DFT results

In the lab, LuH2 (Fm-3m) at ambient pressure shows a volume of 10.62 Å³/atom (diffraction). At the MACE-MPA-0 (machine-learned potential) level, cubic lutetium dihydride (at 4 GPa) shows a volume of 10 Å³ per atom.
According to PET-MAD-S 1.6 (machine-learned potential), Ga₂Nb (P6/mmm, #191) has a volume of 16 Å³ per atom.
As measured, BN (F-43m) has a volume of 5.91 Å³/atom (diffraction). According to RPBE, cubic boron nitride has a volume of 6 Å³ per atom.
In the lab, ZnPt3 (Pm-3m) shows a volume of 14.75 Å³/atom (diffraction). At the PET-OMAD-S (machine-learned potential) level, L12 ZnPt3 (Pm-3m) shows a volume of 15 Å³ per atom.
Experiment gives unstrained Sn (I41/amd) a volume of 27.06 Å³/atom (298 K, diffraction). At the DFT-PBE level, β-tin (I4₁/amd, #141) (+3% biaxial strain in the (001) plane) shows a volume of 30 Å³ per atom.
When CuBr (F-43m) at ambient pressure is measured, the volume is 23.09 Å³/atom (diffraction). According to DFT-r2SCAN, γ-CuBr (F-43m) (at 1.5 GPa) has a volume of 22 Å³ per atom.
As measured, GeV3 (Pm-3n) has a volume of 13.48 Å³/atom (diffraction). At the DFT-PBEsol level, Cr3Si-type GeV₃ shows a volume of 13 Å³ per atom.
At the DFT-r2SCAN level, BeSTeZn (R3m, #160) shows a volume of 21 Å³ per atom.
In experiments on unstrained Ir (Fm-3m), the volume is 14.15 Å³/atom (diffraction). At the GFN1-xTB (tight binding) level, fcc Ir (Fm-3m) (+1.5% biaxial strain in the (001) plane) shows a volume of 16 Å³ per atom.
In experiments on BeSO4 (I-4), the volume is 11.59 Å³/atom (diffraction). According to DFT-PBEsol, α-beryllium sulfate has a volume of 12 Å³ per atom.
In the lab, unstrained MgPd (Pm-3m) shows a volume of 15.78 Å³/atom (diffraction). At the RPBE level, B2 MgPd (+1% biaxial strain in the (001) plane) shows a volume of 17 Å³ per atom.
Measurements on unstrained AuIn2 (Fm-3m) find a volume of 22.91 Å³/atom (diffraction). At the DFT-PBE level, AuIn2 (Fm-3m) (+1% uniaxial strain along [001]) shows a volume of 25 Å³ per atom.
Experimentally, NaBr (Fm-3m) has a volume of 26.65 Å³/atom (305 K, diffraction). According to PBE+D3(BJ), rock salt sodium bromide (Fm-3m, #225) has a volume of 26 Å³ per atom.
Measurements on Li2SiO3 (Cmc21) find a volume of 9.83 Å³/atom (298 K, diffraction). At the DFT-PBE level, lithium metasilicate (Li₂SiO₃) (Cmc2₁, #36) shows a volume of 10 Å³ per atom.
According to MACE-MPA-0 (machine-learned potential), Cd₃Pb (Pm-3m, #221) has a volume of 26 Å³ per atom.
According to MACE-MPA-0 (machine-learned potential), Al₂Ir (P4/mmm, #123) has a volume of 17 Å³ per atom.